At the LDA level, neutral selenium on the tungsten site (SeW) (next to 6 Se) in WSeS (P-6m2) (calculated in a cell of 24 atoms) (remark: doubtful) shows a net magnetic moment of the simulation cell (spin only) of 0.000 Bohr magnetons and a largest local magnetic moment (spin contribution) of 0.000 Bohr magnetons.
At the optB88-vdW level, Mo3WS5Se3 (Pm) shows a computed energy band gap of 0.9 eV.
According to r2SCAN, a neutral ruthenium vacancy (VRu) in hcp Ru (calculated in a cell of 36 atoms) has an electronic density of states near the Fermi level (within about 0.4 eV) of 0.826 states/eV per atom.
According to PBE+U, a sheet of GeCrTe3 has a largest local magnetic moment (spin contribution) of 3.560 Bohr magnetons.
At the PET-OMat-S (machine-learned potential) level, α-Co shows a cell volume per atom of 11 Å3/atom. Measurements on it find a volume of 11.07 Å³/atom (diffraction).
According to PBE, lead substituting for indium (PbIn) in InAlGa2O6 (R3) (1/4 substitution) has a net magnetic moment of the simulation cell (spin only) of 0.926 Bohr magnetons and a largest local magnetic moment (spin contribution) of 0.208 Bohr magnetons.
At the PBE level, InCs6As3 (P21/m) shows a unit-cell edge length a of 10.83 Å, a lattice parameter b of 6.466 Å and a unit-cell parameter c of 12.46 Å. Experimentally, it has a = 10.469, b = 6.356, c = 12.208 Å (diffraction structure determination, on the paper's own axes).
At the HSE06 level, a nanosheet of BiSbSe3 (R3m) (2-layer-thick film) (remark: doubtful) shows a valence band maximum below the vacuum level of 5.7 eV.
According to MACE-MPA-0+D3(BJ) (machine-learned potential), a neutral S vacancy in WSTe (P-6m2) (under -1.2% of biaxial strain in the (0001) plane, 24-atom cell, from the pure elements) has an E_f of 3.7 eV.
According to revPBE, barium substituting for cesium (BaCs) in CsI3 (Pnma) (25% Ba substitution) has a net magnetic moment of the simulation cell (spin only) of 1 Bohr magnetons and a largest local magnetic moment (spin contribution) of 0.202 Bohr magnetons.
According to CHGNet 0.3.0 (machine-learned potential), the (001) surface of fcc La (Fm-3m) (20.4 Å film) has a surface energy of 0.5 J/m2.
At the PBEsol level, a (1 0 0) slab of Au4O3S3 (C2) (film thickness 17.1 Å) shows an electron affinity of 5.6 eV.